According to vdW-DF2, CuY4Zr (space group No. 123) has a volume of 28 Å³/atom.
According to WC, orthorhombic copper germanium selenide has a volume of 22 Å³/atom. When Cu2GeSe3 (Cc) is measured, the volume is 21.48 Å³/atom (293 K, diffraction).